Computed values

crystal & space group & case & method & remark & result & measured \\
\hline
orthorhombic HfCoGa$_2$ & No. 63 & - & r2SCAN+SOC & - & electronic DOS in a window of about ±0.2 eV centered on the Fermi energy 0.420 states/eV per atom & - \\
Hf3Ga2 & P4/mbm & +2% biaxial strain in the (001) plane & HISS & - & electronic DOS in a window of about ±0.2 eV centered on the Fermi energy 0.680 states/eV per atom; average in-plane stress (tensile positive) 0.603 GPa & - \\
orthorhombic RuPd$_3$Ir$_2$Si$_3$ & No. 38 & using the RuPd$_3$Ni$_2$Si$_3$ cell parameters & PBEsol+SOC & - & electronic DOS in a window of about ±0.2 eV centered on the Fermi energy 0.548 states/eV per atom & - \\
Pt6AgAu & P4/mmm & +3% biaxial strain in the (001) plane, other dimensions held & DFT (r2SCAN) & - & electronic DOS in a window of about ±0.2 eV centered on the Fermi energy 0.943 states/eV per atom; average in-plane stress (tensile positive) 12.12 GPa & - \\
monoclinic CuPtI$_6$ & No. 12 & - & rev-vdW-DF2 & - & electronic DOS in a window of about ±0.2 eV centered on the Fermi energy 0.628 states/eV per atom & - \\
FeGe2 & I4/mcm & - & DFT-PBEsol & - & electronic DOS in a window of about ±0.2 eV centered on the Fermi energy 0.494 states/eV per atom; spin polarisation near the Fermi level -25.83 %; highest spin magnetic moment among all atomic sites 1.181 μB & ordered moment = 1.2 μB (tetragonal Al2Cu type, for Fe) \\
rhombohedral NaFe$_2$BiO$_6$ & No. 146 & without spin polarization & DFT-PBEsol & - & electronic DOS in a window of about ±0.2 eV centered on the Fermi energy 1.300 states/eV per atom; energy difference E − E(FM start) 531.9 meV per Fe atom & - \\
rhombohedral HfWS$_3$Se & No. 160 & - & DFT (LDA) & - & electronic DOS in a window of about ±0.2 eV centered on the Fermi energy 0.265 states/eV per atom & - \\
cubic Y$_3$TlC & No. 221 & using the Sc$_3$TlC cell parameters & DFT (r2SCAN) & - & electronic DOS in a window of about ±0.2 eV centered on the Fermi energy 0.158 states/eV per atom; shear modulus (VRH average) 107.6 GPa; E$_{VRH}$ 270.6 GPa; elastic constant C$_{11}$ 359.0 GPa; elastic constant C$_{12}$ 99.62 GPa; elastic constant C$_{44}$ 94.93 GPa & - \\
tetragonal Ca$_2$Au$_4$Zn$_3$Ga & No. 115 & - & SCAN & doubtful & electronic DOS in a window of about ±0.2 eV centered on the Fermi energy 0.396 states/eV per atom & - \\
Ca2PdCuP2 & P-6m2 & - & OFR2 & - & electronic DOS in a window of about ±0.2 eV centered on the Fermi energy 0.230 states/eV per atom & - \\
monoclinic Li$_8$Cu & No. 12 & - & DFT-PBEsol & - & electronic DOS in a window of about ±0.2 eV centered on the Fermi energy 0.435 states/eV per atom & - \\
orthorhombic Sr$_2$PdAuIn$_4$ & No. 38 & - & vdW-DF-cx & - & electronic DOS in a window of about ±0.2 eV centered on the Fermi energy 0.429 states/eV per atom & - \\
tetragonal Ca$_2$Ir$_4$ZnPb$_3$ & No. 115 & - & TM & - & electronic DOS in a window of about ±0.2 eV centered on the Fermi energy 0.530 states/eV per atom & - \\
rhombohedral In$_2$Al$_3$N$_3$P$_2$ & No. 160 & using the Ga$_2$Al$_3$N$_3$P$_2$ cell parameters & DFT-PBEsol & - & electronic DOS in a window of about ±0.2 eV centered on the Fermi energy 0.133 states/eV per atom & - \\
monoclinic Y$_3$Ru$_2$Zn$_4$ & No. 12 & - & hybrid DFT (HSE06) & - & electronic DOS in a window of about ±0.2 eV centered on the Fermi energy 0.447 states/eV per atom & - \\
rhombohedral Au$_2$Ag$_3$ & No. 166 & - & DFT (LDA) & - & electronic DOS in a window of about ±0.2 eV centered on the Fermi energy 0.268 states/eV per atom & - \\
Ca3Hg2As4 & C2/m & on the lattice of Ca3Zn2As4 & DFT (r2SCAN) & - & electronic DOS in a window of about ±0.2 eV centered on the Fermi energy 0.118 states/eV per atom; shear modulus (VRH average) 34.80 GPa; E$_{VRH}$ 89.66 GPa; Voigt-Reuss-Hill Poisson ratio ν$_{VRH}$ 0.288; longitudinal sound speed in the polycrystalline material 4.140 km/s; transverse acoustic velocity v$_T$ in polycrystalline form 2.258 km/s & - \\
trigonal ZnHg$_2$SSe$_2$ & No. 156 & at 6 GPa & DFT-PBEsol & - & electronic DOS in a window of about ±0.2 eV centered on the Fermi energy 0.396 states/eV per atom & - \\
rhombohedral Ba$_2$PtNi$_3$ & No. 166 & +2% uniaxial strain parallel to [0001] & r2SCAN+SOC & - & electronic DOS in a window of about ±0.2 eV centered on the Fermi energy 0.497 states/eV per atom; elastic strain energy 1.712 meV/atom; applied uniaxial stress (σ > 0 for tension) 1.427 GPa & - \\
rhombohedral Nb$_4$W$_2$CoNi & No. 166 & - & DFT-PBEsol & - & electronic DOS in a window of about ±0.2 eV centered on the Fermi energy 0.880 states/eV per atom; spin polarisation near the Fermi level 17.68 %; highest spin magnetic moment among all atomic sites 1.006 μB & - \\
Ca2MgPd4Ga3 & P-4m2 & - & rMS-RPBEl & - & electronic DOS in a window of about ±0.2 eV centered on the Fermi energy 0.409 states/eV per atom & - \\
rhombohedral Cu$_5$Sn & No. 155 & - & optB88-vdW & - & electronic DOS in a window of about ±0.2 eV centered on the Fermi energy 0.277 states/eV per atom & - \\
cubic PuRh$_3$ & No. 221 & ε$_{biax}$ = +3% in the (110) plane & DFT (r2SCAN) & - & electronic DOS in a window of about ±0.2 eV centered on the Fermi energy 2.642 states/eV per atom; average v$_F$ 1.586 10⁵ m/s; elastic strain energy 27.85 meV/atom; average in-plane stress (tensile positive) 9.132 GPa & - \\
tetragonal Ta$_2$Rh$_3$ & No. 139 & - & DFT (r2SCAN) & - & electronic DOS in a window of about ±0.2 eV centered on the Fermi energy 0.593 states/eV per atom & - \\
rhombohedral Ta$_2$Au$_2$C & No. 166 & - & vdW-DF-cx & - & electronic DOS in a window of about ±0.2 eV centered on the Fermi energy 0.528 states/eV per atom & - \\
tetragonal YC$_2$ & - & -2% uniaxial strain parallel to [110] & DFT (LDA) & - & electronic DOS in a window of about ±0.2 eV centered on the Fermi energy 0.237 states/eV per atom; average v$_F$ 9.886 10⁵ m/s; elastic strain energy 4.283 meV/atom; applied uniaxial stress (σ > 0 for tension) -5.439 GPa & - \\
orthorhombic Ag$_2$Te$_3$ & No. 71 & - & MGGAC & - & electronic DOS in a window of about ±0.2 eV centered on the Fermi energy 0.248 states/eV per atom & - \\
cubic Cr$_3$Sn & No. 223 & - & hybrid DFT (HSE06) & - & electronic DOS in a window of about ±0.2 eV centered on the Fermi energy 0.470 states/eV per atom & - \\
NaNi2Ga & P63/mmc & - & HISS & - & electronic DOS in a window of about ±0.2 eV centered on the Fermi energy 0.246 states/eV per atom & - \\
monoclinic MoRuCo & No. 11 & - & hybrid DFT (HSE06) & - & electronic DOS in a window of about ±0.2 eV centered on the Fermi energy 0.670 states/eV per atom & - \\
W & Im-3m & -1% uniaxial strain along [110] & hybrid DFT (HSE06) & - & electronic DOS in a window of about ±0.2 eV centered on the Fermi energy 0.283 states/eV per atom; average v$_F$ 10.27 10⁵ m/s & - \\